DFT results

According to DFT (PBE), Ge$_{Al}$ in AlN (aluminum nitride) ((0001)-oriented, in-plane biaxial strain of -1.5%, 1 of 18 sites doped) has a computed maximum gap around the Fermi energy of 3.223 eV and a computed occupied-unoccupied gap of 0.000 eV. Experiment gives undoped AlN (hexagonal, P63mc) a band gap of 6.0 eV.
According to DFT (PBEsol), orthorhombic CaSi$_{2}$ (calcium disilicide) (Fddd, orthorhombic) has an average volume per atom of 20 A^3/atom. When CaSi2 (P-3m1) is measured, the volume is 22.25 Å³/atom (diffraction).
At the SevenNet-l3i5+D3(BJ) (machine-learned potential) level, a sheet of ZrSn3S8 (C2/m) (1 layer) shows an E$_{f}$ of -0.7 eV atom⁻¹.
According to PBE+D3, a sheet of GeSiP2 (Cm) (1 layer) (remark: doubtful) has an electron affinity of 3.8 eV.